First-principles data

compound	symmetry	system	theory	atomic volume [Å3/atom]	experimental value
Pb$_7$S$_4$Se$_3$	R-3m, no. 166	-3% [11-20] uniaxial strain	DFT (PBEsol)	26.5	-
Al$_2$Cu	P-3m1, no. 164	+3% biaxial strain parallel to (11-20)	DFT (PBEsol)	14.8	unstrained Al2Cu (I4/mcm): volume 14.96 Å³/atom (diffraction)
Ga2S2Se	P-3m1	at 2 GPa	PBE+D3(BJ)	21.6	-
TiCoGe	P-62m, no. 189	+1.6% biaxial strain parallel to (0001)	DFT (PBEsol)	13.4	-
Zn2NBr	Pnma	-2.4% biaxial strain in the (100) plane	MACE-MPA-0+D3(BJ) (machine-learned potential)	17.6	-
double perovskite Cs$_2$AgInF$_6$	Fm-3m, no. 225	-	DFT (r2SCAN)	18.6	-
Mn$_2$CoO$_3$	P-3m1, no. 164	-	SevenNet-l3i5 (machine-learned potential)	10.9	-
GeSb$_2$Se$_4$	I-4m2, no. 119	-	MACE-MPA-0 (machine-learned potential)	26.5	-
Li2NbBiO6	R3	-	SevenNet-l3i5 (machine-learned potential)	12.4	-
Ru$_5$Si$_3$	Pbam, no. 55	+1.6% biaxial strain parallel to (001)	PET-OMat-S (machine-learned potential)	13.4	-
GeSi$_2$O$_6$	C222, no. 21	-	PBE+D3(BJ)	14.6	-
Cs$_2$LiFeF$_6$	P-3m1, no. 164	-	PBE+U	18.3	-